| formula | symmetry | case | functional | remark | result | measured |
|---|---|---|---|---|---|---|
| magnesium dichloride | Pnma | - | DFT-HSE06 | - | enthalpy of formation -2.00 eV/atom | MgCl2 (chlormagnesite, R-3m): formation enthalpy = -2.216 eV/atom (298.15 K) |
| Tl$_{2}$Te$_{2}$Br | I4/mmm | - | DFT-r2SCAN | - | theoretical density 7.07 g/cm^3; formation energy ΔE$_{cp}$ relative to the most competing phases 16 meV/atom; E$_{coh}$ 2.50 eV/atom; N(E$_{F}$) 0.19 per eV per atom | - |
| potassium tetrafluoropalladate(II) | C2/m | - | DFT-HSE06 | - | calculated bandgap 4.36 eV | - |
| Mg2MoTe2Cl4 | P3m1 | - | r²SCAN+rVV10 | - | theoretical density 4.24 g/cm^3; formation energy ΔE$_{cp}$ relative to the most competing phases 9 meV/atom; E$_{coh}$ 3.79 eV/atom | - |
| PtInGa | F-43m | - | DFT-r2SCAN | - | theoretical density 10.62 g/cm^3; formation energy ΔE$_{cp}$ relative to the most competing phases 56 meV/atom; E$_{coh}$ 4.20 eV/atom; N(E$_{F}$) 0.37 per eV per atom | - |
| barium tantalum oxynitride | Cc | - | DFT-HSE06 | - | calculated direct band gap 2.47 eV; calculated band-gap energy (incl. SOC) 2.39 eV | BaTaO2N (cubic perovskite, Pm-3m): band gap = 1.8 eV (powder, diffuse reflectance) |
| MgHfF$_{6}$ | R$\bar{3}$ | - | DFT-r2SCAN | - | calculated direct band gap 8.53 eV | - |
| Pd$_{2}$CdIn | Fm$\bar{3}$m | - | DFT-r2SCAN | - | theoretical density 10.65 g/cm^3; E$_{coh}$ 3.45 eV/atom; N(E$_{F}$) 0.339 per eV per atom | - |
| Tl$_{5}$Ag(PO$_{4}$)$_{2}$ | P1 | - | r²SCAN+rVV10 | - | net magnetization 0.00 μB per atom | - |
| LaRh$_{6}$CuGa$_{9}$ | I4mm | - | a learned potential, at 300 K with vibrations, on a structure that the potential relaxed and DFT didn't | - | volume at 300 K from a machine-learned potential including vibrational effects 15.21 Å³ per atom | - |
| CsMnCrBr$_{6}$ | F$\bar{4}$3m | - | r²SCAN+U+rVV10 | - | CBM effective mass 0.44 m_0 | - |
| LiTlMoO$_{4}$ | R3 | - | DFT-r2SCAN | - | calculated bandgap 4.20 eV | - |
| LiYRuH6 | F-43m | - | DFT-r2SCAN | without LO-TO splitting | highest-frequency Γ mode without LO–TO splitting 1924 cm-1 | - |
| SrCu$_{2}$As$_{2}$ | P4/nmm | - | r²SCAN, for the best-conducting or the mean polarisation | - | lowest plasmon energy (best-conducting or mean polarization) 14.71 eV | - |
| CsPbSb | Cmc21 | - | r²SCAN+rVV10 | - | calculated bandgap 0.49 eV | - |
| Cd$_{2}$As$_{3}$I | C2/c | - | DFT-r2SCAN | - | ε$_{∞}$ 10.16 | - |
| Zr$_{2}$HgN | P6$_{3}$/mmc | - | PBEsol, Reuss's bound at 300 K | - | Reuss-averaged bulk modulus at 300 K (PBEsol) 144 GPa | - |
| marcasite-type nickel diarsenide | - | - | r²SCAN+rVV10 | - | mean atomic volume 16.1 Å³ per atom | volume = 16.29 Å³/atom (diffraction) |
| Li$_{3}$Cu$_{2}$SbO$_{6}$ | C2/m | - | DFT-r2SCAN | - | net magnetization 0.00 μB per atom | - |
| ordered TaSe$_{0.5}$S$_{1.5}$ | P$\bar{3}$m1 | - | DFT-r2SCAN | - | mean atomic volume 21.2 Å³ per atom | - |
| Ba$_{2}$ScSbO$_{6}$ | Fm$\bar{3}$m | start: r²SCAN | GW (G0W0 from r²SCAN) | - | calculated bandgap 6.17 eV | band gap = 4.2 eV (powder, diffuse reflectance) |
| MgS$_{2}$ | P$\bar{4}$2$_{1}$m | - | DFT-r2SCAN | - | mean atomic volume 20.6 Å³ per atom | - |
| TlBi$_{2}$ | Cmmm | - | DFT-PBEsol | - | logarithmic average phonon frequency ω$_{log}$ 5.3 meV; London penetration depth λ$_{L}$ in the clean limit 36 nm; ξ$_{0}$ (clean limit) 165 nm; relative spread of the superconducting gap Δ$_{k}$ across the Fermi surface 43 %; λ⟨ω²⟩ 43 meV² | - |
| SrSbSeF | C2/m | - | rev-vdW-DF2 | - | mean atomic volume 24.2 Å³ per atom | - |